- monoclinic LuOF: r2SCAN meta-GGA electronic permittivity by r2SCAN 3.14
- Al2Si2O7 [C2/m]: r2SCAN meta-GGA electronic permittivity by r2SCAN 2.89
- K₃SnOF₅ [#4]: r2SCAN meta-GGA electronic permittivity by r2SCAN 2.12
- CaSO₄ [#160]: r2SCAN meta-GGA electronic permittivity by r2SCAN 2.16; vs measured: CaSO4 (anhydrite, Cmcm): electronic permittivity 2.5 (polycrystal, at optical frequencies)
- Ga₂O₃ [#229]: r2SCAN meta-GGA electronic permittivity by r2SCAN 3.75; vs measured: Ga2O3 (C2/m): electronic permittivity 3.61
- Rb₂PbSn [#15]: r2SCAN meta-GGA electronic permittivity by r2SCAN 7.48
- MgAl₂O₄ [#122]: r2SCAN meta-GGA electronic permittivity by r2SCAN 2.76; vs measured: MgAl2O4 (Fd-3m): electronic permittivity 2.96 (square of refractive index)
- InSe [I4/m]: r2SCAN meta-GGA electronic permittivity by r2SCAN 6.94; vs measured: InSe (phase not stated): electronic permittivity 6.2 (in the basal plane)
- NaNbO3 [I4/m]: r2SCAN meta-GGA electronic permittivity by r2SCAN 3.03
- NbO₂F [#160]: r2SCAN meta-GGA electronic permittivity by r2SCAN 3.11
- BeO [Pa-3]: r2SCAN meta-GGA electronic permittivity by r2SCAN 3.24; vs measured: BeO (alpha, P63mc): electronic permittivity 3 (300 K, approximate)
- MgSe [#217]: r2SCAN meta-GGA electronic permittivity by r2SCAN 3.42; vs measured: MgSe (rock-salt, Fm-3m): electronic permittivity 5.95
- AsSe₂ [#4]: r2SCAN meta-GGA electronic permittivity by r2SCAN 10.20
- BaO [#136]: r2SCAN meta-GGA electronic permittivity by r2SCAN 3.34; vs measured: BaO (Fm-3m): electronic permittivity 3.83
- BiNbO₄ [#143]: r2SCAN meta-GGA electronic permittivity by r2SCAN 3.74
- CaC2 [P2/m]: r2SCAN meta-GGA electronic permittivity by r2SCAN 6.41